crystal  symmetry  case  theory  calculated band gap [eV]  expt.
V5RhPt4  No. 123  -  HSE12s  0.00  -
HfNbTi2O8  No. 65  -  DFT-HSE06  0.00  -
KIrSe2 (11-20) surface  No. 166  9.7 Å film  DFT-HSE06  1.01  -
CaYIr2Ga  No. 44  -  DFT (LDA)  0.00  -
BSi2P (110) surface  No. 122  15.8 Å film  DFT-HSE06  0.16  -
AuAgIn (110) surface  No. 107  4.5 Å film  DFT-PBEsol  0.00  -
Ba2SrS3 (001) surface  No. 71  13.2 Å film  HSEsol+SOC  2.91  -
Li8O2BrCl3  No. 38  -  CAM-B3LYP  9.71  -
Sc4P3Se  No. 221  -  DFT-HSE06  0.00  -
Ti6Bi2P  -  (10-10) film, about 12 Å thick (on the ordered crystal's own axes), with Sc for the outermost Ti  DFT-PBEsol  0.00  -
CaZnSn (001) surface  No. 62  7.9 Å film  r²SCAN+SOC  0.00  -
Sc4Pt2AuAg (11-20) surface  No. 166  11.7 Å film  DFT-HSE06  0.00  -
La3AuZn2  -  (110) film, about 8 Å thick, with Ag for the outermost Au  HSE12s+SOC  0.00  -
Zn5S2SeTe2 (100) surface  No. 119  6.1 Å film  DFT-HSE06  2.14  -
FrSeO2F  P21/m  (010) surface, 16.5 Å film  DFT-HSE06  5.12  -
Ga2TeSe  No. 186  sheet, 1 layer  evGW0@r²SCAN  2.94  GaTe0.5Se0.5 (alloy, monoclinic, C2/m): band gap 1.8 eV (nanostructure, photoluminescence)
In3Ga4AlAs8  No. 6  -  DFT-r2SCAN  0.31  -
PdPt2Pb7  No. 42  -  DFT-PBEsol  0.00  -
NiAuSn4 (101) surface  No. 123  3.7 Å film  DFT-HSE06  0.00  -
HfRhPtIn  -  (100) film, about 8 Å thick, with Ga for the outermost In  DFT-HSE06  0.00  -
Ga2AlNP2 (100) surface  No. 119  3.6 Å film  DFT-HSE06  2.08  -
LaSc2NO2 (11-20) surface  No. 164  4.8 Å film  DFT-HSE06  0.00  -
Zr2TiAl3 (10-10) surface  No. 194  4.7 Å film  DFT-r2SCAN  0.00  -
GaAl4P2Sb3  No. 44  -  DFT-HSE06  1.29  -
ScAu4  No. 87  -  DFT-PBEsol  0.00  -
Pt12SiGe3  P-42m  -  MS-B86bl  0.00  -
LaRu2Si2N  I4/mmm  (100) surface, 8.1 Å film  DFT-HSE06  0.00  -
ThCr2Si2-type BaRu2As2 (101) surface  -  3.9 Å film  r²SCAN+rVV10  0.17  bulk BaRu2As2 (I4/mmm): band gap 0 eV (metallic, no gap)
HfTa4Si3 (101) surface  No. 140  6.8 Å film  HISS  0.00  -
TlCdSb  -  (010) film, about 10 Å thick  HISS+SOC  0.43  -
ZrTi2Nb2N5 (110) surface  No. 107  4.4 Å film  DFT-HSE06  0.00  -
Ca4Sb2N  I4/mmm  (100) surface, 9.5 Å film  r²SCAN+SOC  0.00  -